| compound | space group | case | method | remark | atomic volume [Å³ per atom] | experiment |
|---|---|---|---|---|---|---|
| tetragonal gold | I4/mmm | - | PET-OMat-S (machine-learned potential) | doubtful: it relaxed to a cell whose proportions differ from the given one's by over 8% | 18.0 | Au (Fm-3m): volume = 16.96 Å³/atom (diffraction) |
| cubic V₂WNb | Fm-3m | - | PET-OMat-S (machine-learned potential) | - | 15.2 | - |
| tetragonal La₂ScInO₆ | P4/mmm | - | PBE | - | 14.0 | - |
| orthorhombic SiWO₄ | Cmmm | - | PBE | - | 9.6 | - |
| hexagonal TiZrN₂ | P-6m2 | +3% (10-10) biaxial strain | PET-OMat-S (machine-learned potential) | - | 11.4 | - |
| hexagonal close-packed lithium metal | - | -2% [11-20] uniaxial strain | optB88-vdW | - | 19.6 | unstrained Li (P63/mmc): volume = 21.34 Å³/atom (78 K, diffraction) |
| Mg2ZnO3 | C2/m | C2/m order with 44% unlike pairs | rigid-ion Morse (force field) | - | 9.4 | - |
| LaFe2AsN | Cmcm | -1% biaxial strain in the (100) plane | PBEsol | - | 13.8 | - |
| cubic Pr₃InN | Pm-3m | - | PBEsol | - | 22.8 | volume = 25.14 Å³/atom (diffraction) |
| cuprostibite (dicopper antimonide) | - | - | r2SCAN | - | 16.2 | volume = 16.28 Å³/atom (diffraction) |
| rhombohedral ZnTlGaO₄ | R3m | - | PET-MAD-S 1.6+D3(BJ) (machine-learned potential) | - | 12.1 | - |
| trigonal YTiZr₂ | P3m1 | - | MACE-MPA-0 (machine-learned potential) | - | 23.6 | - |
| tetragonal CdCo₂GeO₅ | P4/nmm | - | PBE+U | - | 12.3 | - |
| hexagonal hafnium diboride | - | P = 8 GPa | MS2 | - | 9.5 | HfB2 (P6/mmm) at ambient pressure: volume = 9.90 Å³/atom (diffraction) |
| orthorhombic SnPb₃S₄ | Cmmm | P = 6 GPa | LDA | - | 23.1 | - |
| orthorhombic yttrium chromite | - | AFM stacking of FM (001) layers | PBE | - | 11.1 | - |